DFT results

Crystal & Symmetry & Case & Theory & Remark & Result & observed \\
\hline
rock salt LaSb & - & - & RPBE & - & enthalpy of formation -1.3 eV atom⁻¹ & formation enthalpy -261.1 kJ/mol (300 K, direct-reaction isoperibol calorimetry) \\
Cr$_{2}$Se$_{4}$Zn & Fd$\bar{3}$m, #227 & - & PBEsol & - & a-axis length 10.391 Å & a = 10.44 Å (spinel) \\
EuK$_{2}$Se$_{5}$Si & P2$_{1}$/c, #14 & - & PBEsol & - & local spin moment on Eu 6.71 μ_B & - \\
brownmillerite-type Ca$_{2}$Fe$_{2}$O$_{5}$ & - & - & PBE+D3 & - & elastic tensor component C$_{33}$ 196 GPa; elastic tensor component C$_{44}$ 59.4 GPa; elastic tensor component C$_{66}$ 56.6 GPa & - \\
rock salt FK & - & - & BLYP & - & K$_{0}$ 28 GPa & bulk modulus 31.8 GPa (cubic, single crystal, 295 K, derived from single-crystal elastic constants) \\
NaCl-type HK & - & - & r2SCAN0 & - & atomic volume 23 Å3/atom & volume 23.15 Å³/atom (diffraction) \\
H$_{2}$Mg$_{7}$O$_{16}$Si$_{4}$ & C2, #5 & - & PBE0 & - & enthalpy of formation -2.7 eV atom⁻¹ & - \\
cubic SrF2 & Fm-3m & - & r2SCAN0 & - & computed electronic band gap 10.2 eV & - \\
orthorhombic I & Cmce & - & r2SCAN0 & - & T$_{D}$ 96.3 K & Debye temperature 106 K (calorimetric, fitted to heat capacity curve) \\
rutile GeO$_{2}$ & P4$_{2}$/mnm, #136 & - & vdW-DF3-opt2 & - & elastic tensor component C$_{33}$ 518 GPa; elastic tensor component C$_{44}$ 139 GPa; elastic tensor component C$_{66}$ 241 GPa & C33 599.4 GPa (single crystal, ultrasonics), C44 161.5 GPa (single crystal, ultrasonics), C66 258.4 GPa (rutile structure, 298 K) \\
hexagonal CrH & - & - & r2SCAN+D3 & - & enthalpy of formation 0.0 eV atom⁻¹ & formation enthalpy -6 kJ/mol (298 to 423 K) \\
CeIn$_{5}$Rh & P4/mmm, #123 & - & BLYP & - & isotropic modulus of rigidity 28.5 GPa; E (polycrystalline average) 72.2 GPa; isotropic Poisson's ratio 0.268; elastic tensor component C$_{11}$ 94.3 GPa; elastic tensor component C$_{12}$ 26.3 GPa; elastic tensor component C$_{13}$ 34.7 GPa & C11 146.7 GPa (tetragonal HoCoGa5 type, single crystal, 300 K, resonant ultrasound spectroscopy), C12 45.8 GPa (tetragonal HoCoGa5 type, single crystal, 300 K, resonant ultrasound spectroscopy), C13 54 GPa (tetragonal HoCoGa5 type, single crystal, 300 K, resonant ultrasound spectroscopy) \\
Cr$_{2}$FeO$_{4}$ & Fd$\bar{3}$m, #227 & - & LDA & - & a-axis length 8.141 Å & a = 8.379 Å (chromite) \\
alpha-CuN$_{3}$ & - & structure relaxed at the r²SCAN level & PBE0 & - & computed min. direct gap 3.04 eV & band gap 4.17 eV \\
AlZr$_{3}$ & Pm$\bar{3}$m, #221 & - & B3LYP & - & local spin moment on Zr 0.00 μ_B & - \\
half-Heusler BiLaPd & - & - & B3LYP & - & K$_{0}$ 67 GPa & - \\
alpha-Al$_{2}$O$_{3}$ & R$\bar{3}$c, #167 & - & vdW-DF-cx & - & a-axis length 4.786 Å; c-axis lattice parameter 13.041 Å & a = 4.759, c = 12.991 Å (trigonal, 300 K) \\
Ba2HgS5 & Pnma & on the r2SCAN+rVV10 structure & G0W0 from HSE06 & - & computed min. direct gap 3.52 eV & - \\
Li$_{2}$SO$_{4}$·H$_{2}$O & P2$_{1}$, #4 & - & PBEsol & - & static k value 5 & static permittivity 5.6 (298 K, epsilon11 component) \\
RbCuZrS3 & Cmcm & - & vdW-DF-cx & - & enthalpy of formation -1.4 eV atom⁻¹ & - \\
CaV2O6 & C2/m & on the r2SCAN structure & r2SCAN with independent particles and HSE06's gap, where absorption reaches 1 per μm & - & computed optical gap 4.54 eV & - \\
Cr & Im-3m & - & BEEF-vdW & - & local spin moment on Cr 1.41 μ_B & ordered moment 0.4 μB (bcc, for Cr, approximate) \\
hexagonal HoMnO$_{3}$ & P6$_{3}$cm, #185 & - & PBE & - & enthalpy of formation -2.7 eV atom⁻¹ & - \\
tetragonal MoO$_{4}$Sr & - & - & r2SCAN & - & enthalpy of formation -2.8 eV atom⁻¹ & formation enthalpy -370 kcal/mol (298 K) \\
Cu2CoSnS4 & I-42m & - & optB88-vdW & in its own antiferromagnetic order & net magnetic moment μ 0.0 μ_B/atom & - \\
CeOs$_{4}$P$_{12}$ & Im$\bar{3}$, #204 & - & HSE06 & - & atomic volume 15 Å3/atom & - \\
scheelite GeHfO$_{4}$ & - & - & r2SCAN & - & a-axis length 4.856 Å; c-axis lattice parameter 10.501 Å & a = 4.849 Å (scheelite, X-ray diffraction) \\
body-centered cubic Mo & - & - & vdW-DF3-opt2 & - & elastic tensor component C$_{33}$ 481 GPa; elastic tensor component C$_{44}$ 104 GPa; elastic tensor component C$_{66}$ 104 GPa & C44 110 GPa (bcc) \\
C15 Rh$_{2}$Y & - & - & revPBE & - & enthalpy of formation -0.7 eV atom⁻¹ & formation enthalpy -196.2 kJ/mol, or -0.6778 eV/atom (powder, direct synthesis calorimetry at 1473 K) \\
cubic Laves phase HfZn$_{2}$ & - & - & r2SCAN0 & - & a-axis length 7.319 Å & a = 7.32 Å (diffraction) \\
szomolnokite (FeSO4·H2O) & C2/c & - & revPBE+D3 & D3 may have made this false & a-axis length 6.990 Å; b-axis length 7.675 Å; c-axis lattice parameter 7.646 Å; beta 116.45 degrees & a = 7.086, b = 7.55 Å (295 K, synchrotron powder X-ray diffraction, on the paper's own axes) \\
scheelite GeO$_{4}$Zr & - & - & PBE & - & computed electronic band gap 3.8 eV & - \\